Calculated properties

* Y2ZnSi3 (P-6m2): DFT-PBEsol E<sub>f</sub> -0.73 eV per atom
* Rb<sub>2</sub>CuIrF<sub>6</sub> (Fm-3m): r²SCAN+rVV10 E<sub>f</sub> -2.17 eV per atom
* chalcopyrite CuGaTe<sub>2</sub>: hybrid DFT (HSE06) E<sub>f</sub> -0.43 eV per atom; vs experimental value: formation enthalpy -168.2 kJ/mol, or -0.4358 eV/atom
* Nb<sub>4</sub>CuGe (I422): DFT (r2SCAN) E<sub>f</sub> -0.25 eV per atom
* L12 TaIr<sub>3</sub> (Pm-3m): DFT (r2SCAN) E<sub>f</sub> -0.75 eV per atom
* Cs<sub>2</sub>HgO<sub>2</sub> (I4/mmm): DFT (r2SCAN) E<sub>f</sub> -1.16 eV per atom
* Li<sub>6</sub>SrRh<sub>2</sub> (P6/mmm): DFT (r2SCAN) E<sub>f</sub> -0.04 eV per atom
* Pt<sub>12</sub>ZnGa<sub>3</sub> (Im-3m): DFT-PBEsol E<sub>f</sub> -0.42 eV per atom
* tetragonal GeP (I4mm): DFT-PBEsol E<sub>f</sub> -0.02 eV per atom; vs experimental value: GeP (C2/m): formation enthalpy -21 kJ/mol (298.15 K)
* AlOCl (Pmmn): vdW-DF3-opt2 E<sub>f</sub> -2.58 eV per atom; vs experimental value: formation enthalpy -794.8 kJ/mol (powder, 298 K, solution calorimetry)
* B2 KBr: DFT (r2SCAN) E<sub>f</sub> -1.94 eV per atom; vs experimental value: KBr (Fm-3m): formation enthalpy -2.041 eV/atom (compiled standard enthalpy)
* Pt<sub>2</sub>CuAg (R-3m): DFT (r2SCAN) E<sub>f</sub> -0.13 eV per atom
* Ba(N<sub>3</sub>)<sub>2</sub> (P2<sub>1</sub>/m): hybrid DFT (HSE06) E<sub>f</sub> -0.10 eV per atom; vs experimental value: formation enthalpy -5.3 kcal/mol
* KGeTaO<sub>5</sub> (C2/c): DFT (r2SCAN) E<sub>f</sub> -2.50 eV per atom
* Sr4LaRh6P6 (Im-3m): DFT (r2SCAN) E<sub>f</sub> -0.98 eV per atom
* GeSb2Te4 (R3m): r²SCAN+D4 E<sub>f</sub> -0.10 eV per atom; vs experimental value: GeSb2Te4 (phase not stated): formation enthalpy -92 kJ/mol, or -0.136 eV/atom